LDA predicts that ordered Mg₀.₅Zn₀.₅Se in P3m1 has an atomic volume of 24 Å3/atom. PBEsol gives MgMo₄Al intermetallic in C2/m ((001) plane strained biaxially by -2.4%) an atomic volume of 15 Å3/atom. MACE-MPA-0+D3(BJ) (machine-learned potential) gives lithium scandium oxide (LiScO₂) in P4₁2₁2 an atomic volume of 13 Å3/atom. LDA predicts that BiSbSe3 in R3m has an atomic volume of 25 Å3/atom. PBE+U predicts that copper chromium oxide (Cu₂Cr₃O₇) in P2₁/m has an atomic volume of 11 Å3/atom. PET-OMAD-S (machine-learned potential) gives Pt₃PdGe₂Si₂ in Pm (-0.8% uniaxial deformation along [100]) an atomic volume of 15 Å3/atom. PBEsol gives ScGaO3 in R3c an atomic volume of 11 Å3/atom. PBE+U predicts that MnNbO3 in R3c has an atomic volume of 12 Å3/atom. MACE-MPA-0 (machine-learned potential) gives FeCoNi2 in Pmm2 an atomic volume of 11 Å3/atom. MACE-MPA-0+D3(BJ) (machine-learned potential) predicts that MgPbZrHfO₆ in I-4 has an atomic volume of 13 Å3/atom. PBEsol gives ideal β-cristobalite GeO₂ an atomic volume of 21 Å3/atom. In experiments on GeO2 (P42/mnm), the volume is 9.23 Å³/atom (diffraction). PBEsol predicts that indium gallium nitride (InGa₅N₆) in Cm has an atomic volume of 12 Å3/atom.